First-principles data

Formula; Space group; Case; measured; Theory; Remark; Result
NbMn3Te4; P-43m; -; -; r2SCAN; -; average volume per atom 30.1 Å³ per atom
Ru; Fm-3m; -; "Ru (P63/mmc): shear modulus = 172.6 GPa, Young's modulus = 414 GPa (static); Ru (hcp, P63/mmc): Poisson's ratio = 0.25 (298 K, annealed)"; GFN1-xTB (tight binding); -; "shear modulus (VRH average) 152.3 GPa; Young's modulus (Voigt–Reuss–Hill average) 370.0 GPa; elastic stiffness coefficient c11 349.0 GPa; elastic stiffness coefficient c12 149.4 GPa; elastic stiffness coefficient c44 202.3 GPa; Poisson's ratio (Voigt–Reuss–Hill average) 0.214"
Cd2Al2Se3Te2; P-3m1; on the lattice of Mg2Al2Se3Te2; -; DD-r²SCANH; -; computed energy band gap 1.90 eV
Cd6S2SeTe3; P3m1; -1% uniaxial strain along [0001]; -; SOGGA11-X; -; computed minimum direct band gap 2.546 eV
Cs2CaZn2S4; C2/m; on the lattice of Cs2CaCd2S4; -; GW (G0W0@r²SCAN); -; computed minimum direct band gap 4.014 eV
Co4Ni; Immm; (100)-plane biaxial strain: -1.6%; -; PBEsol; -; magnetic moment per atom 1.39 μB per atom
MnRhCoGe; F-43m; +2% strain along [111], no Poisson relaxation; MnRhCoGe (LiMgPdSn-type (Y-type) cubic Heusler, F-43m): saturation moment per atom = 1.225 μB (5 K, vibrating sample magnetometry up to 50 kOe); v2-sregTM; -; magnetic moment per atom 1.25 μB per atom
LiHfIrSn; F-43m; -; -; PBEsol; -; heat of formation -0.78 eV atom⁻¹
neptunyl difluoride (NpO2F2); R-3m; under uniaxial strain of +2% in the [11-20] direction; -; HISS; -; computed energy band gap 5.40 eV
MnRhAs; P-62m; magnetic configuration: parallel; MnRhAs (P-62m): volume = 15.02 Å³/atom (diffraction); PBEsol; -; average volume per atom 14.1 Å³ per atom
Ru2Co2Cu2AlGa; P4mm; -; -; LDA; doubtful: it includes the strain energy of another functional's geometry; heat of formation -0.02 eV atom⁻¹
GaB2As2Sb; Imm2; -; -; LDA; doubtful: it includes the strain energy of another functional's geometry; heat of formation 0.16 eV atom⁻¹
C4H9PO4Se; Pc; -; -; HSE06+D3; -; "theoretical density 1.786 g/cm3; average nearest-neighbour interatomic distance 1.252 Å; lattice parameter a 7.361 Å; unit-cell parameter b 5.185 Å; lattice parameter c 13.48 Å; lattice angle β of the conventional cell 123.4 °"
Lu3O; P6_3/mcm; (10-10)-plane biaxial strain: -0.8%; -; PBEsol; -; "DOS within ~0.2 eV of EF 0.932 states/eV per atom; strain energy 1.263 meV atom⁻¹; mean biaxial stress (tension positive) -1.209 GPa"
Zn2HgSe3; P1; -; -; LDA; doubtful: the gap is so narrow that the bands may be inverted; effective mass of electrons 0.21 m_0
UNi2Si2; P4/nmm; -; -; PET-OMat-S (machine-learned potential); -; lowest zone-center optical phonon frequency (negative if imaginary) 64.87 cm-1